Simulation summary

compound & symmetry & system & method & polycrystalline shear modulus in the Voigt-Reuss-Hill approximation [GPa] & E$_{VRH}$ [GPa] & elastic stiffness coefficient c$_{11}$ [GPa] & elastic stiffness coefficient c$_{12}$ [GPa] & elastic stiffness coefficient c$_{44}$ [GPa] & measured \\
\hline
α-CsCl & Pm-3m & at 3 GPa & DFT-PBEsol & 17.81 & 45.39 & 54.55 & 23.07 & 19.33 & CsCl (Pm-3m) at ambient pressure: Young's modulus = 25 GPa, C11 = 36.44 GPa (single crystal, 298 K), C44 = 8.08 GPa (single crystal, 300 K); CsCl (cesium chloride, Pm-3m) at ambient pressure: C12 = 9.2 GPa; CsCl (cubic, Pm-3m) at ambient pressure: shear modulus = 10 GPa (polycrystal, 293 K) \\